Computed values

Q: What does PBEsol give for rhombohedral AlIn₃PSb₃ [R3m] (in the unit cell of AlIn₃AsSb₃)?
A: The modulus of rigidity (Hill average) is 23.30 GPa, the isotropic Young's modulus in the Voigt–Reuss–Hill (VRH) scheme is 59.20 GPa, the elastic stiffness constant C11 is 78.42 GPa, the elastic stiffness constant C12 is 26.42 GPa, the elastic stiffness constant C13 is 22.79 GPa and the elastic stiffness constant C33 is 86.19 GPa.

Q: What does PET-OMat-S (machine-learned potential) give for rhombohedral FePtPdNi [R3m]?
A: The atomic volume is 13.6 A^3/atom.

Task: estimate the PW91 result for hexagonal Sc₅Sn₃ [P6₃/mcm].
Answer: density of states within about 0.4 eV of the Fermi energy 0.789 states/eV per atom

Q: What does r²SCAN give for cubic V₄N [Pm3̄m] (remark: doubtful: it includes the strain energy of another functional's geometry)?
A: The E_f is -0.53 eV per atom.

Task: estimate the PBEsol result for Nb₂CGa MAX phase [P6₃/mmc].
Answer: density of states within about 0.2 eV of the Fermi energy 0.428 states/eV per atom

Task: estimate the GFN1-xTB (tight binding) result for orthorhombic Sn₂Si₃Ge₅ [Imm2] ((001) biaxial strain, ε = +2%).
Answer: strain energy 5.794 meV per atom and mean in-plane stress σ∥ (positive = tensile) 1.827 GPa

Task: estimate the PBE+D3(BJ) result for trigonal CuP₂BiSe₆ [P3̄1c] ([112̄0] axis strained uniaxially by +0.75%).
Answer: atomic volume 23.9 A^3/atom
Experimentally, unstrained CuP2BiSe6 (P-31c) has a volume of 24.57 Å³/atom (293 K, diffraction).

Task: estimate the PBE result for orthorhombic CsYCdSe₃ [Cmcm] ((010) biaxial strain, ε = +2%).
Answer: atomic volume 33.8 A^3/atom
Experimentally, unstrained CsYCdSe3 (Cmcm) has a volume of 30.91 Å³/atom (153 K, diffraction).

Task: estimate the LDA result for Pb2SeTe [Pmn21].
Answer: average electron effective mass 0.13 m0

Task: estimate the rigid-ion Morse (force field) result for alpha-quartz GeO2 [P3121] (-1.2% biaxial strain in the (0001) plane).
Answer: atomic volume 16.2 A^3/atom
In experiments on unstrained GeO2 (P3221), the volume is 13.53 Å³/atom (diffraction).

Q: What does r²SCAN give for monoclinic CdMnSe₂ [Pm] (+3% (100) biaxial strain, out-of-plane dimension fixed)?
A: The magnetization M is 0.00 μB/atom.

Q: What does PBEsol give for Hf3CN2 [P21/m] (-1% biaxial strain in the (001) plane)?
A: The density of states within about 0.4 eV of the Fermi energy is 0.252 states/eV per atom, the strain energy is 4.060 meV per atom and the mean in-plane stress σ∥ (positive = tensile) is -5.521 GPa.

Task: estimate the r2SCAN+D3(BJ) result for trigonal Bi₅SbSe₂Te₇ [P3m1] ((0001) biaxial strain, ε = +0.5%).
Answer: calculated E_gap 0.21 eV

Task: estimate the PBE result for orthorhombic Pb₃HfTi₂O₉ [Pmm2].
Answer: E_f -2.41 eV per atom

Q: What does PBE give for orthorhombic Hf₂SnGeO₈ [Immm] ((100) biaxial strain, ε = -0.5%)?
A: The strain energy is 0.625 meV per atom and the mean in-plane stress σ∥ (positive = tensile) is -1.660 GPa.

Q: What does PBEsol give for monoclinic Ru₂GeSi [P2₁]?
A: The E_f is -0.50 eV per atom.

Task: estimate the PBEsol result for orthorhombic MnRu₃Pt₂Pd₂ [Pmmm] (in the unit cell of MnFe₃Pt₂Pd₂).
Answer: average distance from each atom to its closest neighbor 2.586 Å and mean distance d_avg of the 12 nearest atoms from the Ru site 2.657 Å

Task: estimate the r²SCAN result for orthorhombic Ge₇Si [Cmm2] ((001) biaxial strain, ε = +2%).
Answer: strain energy 9.324 meV per atom and mean in-plane stress σ∥ (positive = tensile) 3.370 GPa

Q: What does PBE give for a nanosheet of InS?
A: The in-plane ⟨Y2D⟩ is 53.89 N/m.

Task: estimate the PBE result for triclinic ZrHfTi₂O₈ [P1̄].
Answer: cell length a 4.782 Å, length of lattice vector b 5.662 Å, cell length c 5.677 Å, mass density 5.808 g/cm3 and average distance from each atom to its closest neighbor 1.987 Å

Task: estimate the PBEsol result for a nanosheet of InGaS₂ (+2% in-plane biaxial strain) (remark: doubtful).
Answer: hole effective mass (harmonic mean over directions) 3.506 m0

Q: What does PET-OMat-S (machine-learned potential) give for hexagonal Nb₄TaC₂N₃ [P6̄m2]?
A: The modulus of rigidity (Hill average) is 172.6 GPa, the isotropic Young's modulus in the Voigt–Reuss–Hill (VRH) scheme is 433.0 GPa, the elastic stiffness constant C11 is 514.1 GPa, the elastic stiffness constant C12 is 167.8 GPa, the elastic stiffness constant C13 is 152.2 GPa and the elastic stiffness constant C33 is 688.0 GPa.

Task: estimate the PBE+D2 result for wurtzite BeS [P6₃mc].
Answer: atomic volume 14.3 A^3/atom

Task: estimate the r2SCANh result for monoclinic Sc₂TaNbO₈ [P2] ([001] axis strained uniaxially by -1.5%).
Answer: calculated E_gap 5.08 eV

Task: estimate the PBE+D3(BJ) result for cubic diamond (C).
Answer: calculated E_gap 4.24 eV
In experiments on it, the band gap is 5.5 eV (diamond, 300 K).

Task: estimate the rev-vdW-DF2 result for InGa5N6 [R3].
Answer: calculated minimum direct band gap 1.103 eV

Q: What does revPBE give for tetragonal BaPbZr₂O₆ [P4/mmm] ((001) biaxial strain, ε = -0.5%)?
A: The calculated E_gap is 3.27 eV.

Q: What does PBEsol give for tetragonal Sr₂NiVO₆ [P4/mmm]?
A: The E_f is -2.36 eV per atom.

Task: estimate the PBE result for monoclinic ZrSnHf₂Si₂O₁₂ [C2] ([010] axis strained uniaxially by -2%) (remark: doubtful).
Answer: hole effective mass (harmonic mean over directions) 3.065 m0

Task: estimate the r²SCAN result for MgZnO2 [Cm].
Answer: calculated E_gap 2.59 eV
When Mg0.5Zn0.5O (alloy) is measured, the band gap is 4.5 eV (film).

Task: estimate the PBEsol result for tetragonal Cs₃ZnCl₅ [I4/mcm].
Answer: cell length a 9.131 Å, cell length c 14.35 Å, mass density 3.562 g/cm3, average distance from each atom to its closest neighbor 2.783 Å, shortest bond length from Cs to its first coordination sphere 3.385 Å and largest Cs–ligand distance in the first coordination shell 3.769 Å
When it is measured, a = 9.242, c = 14.493 Å (292 K, diffraction).

Q: What does r2SCAN+rVV10 give for hexagonal ScPbPBr₂ [P6̄m2]?
A: The lowest optical phonon frequency at Γ (imaginary shown as negative) is -61.47 cm^-1.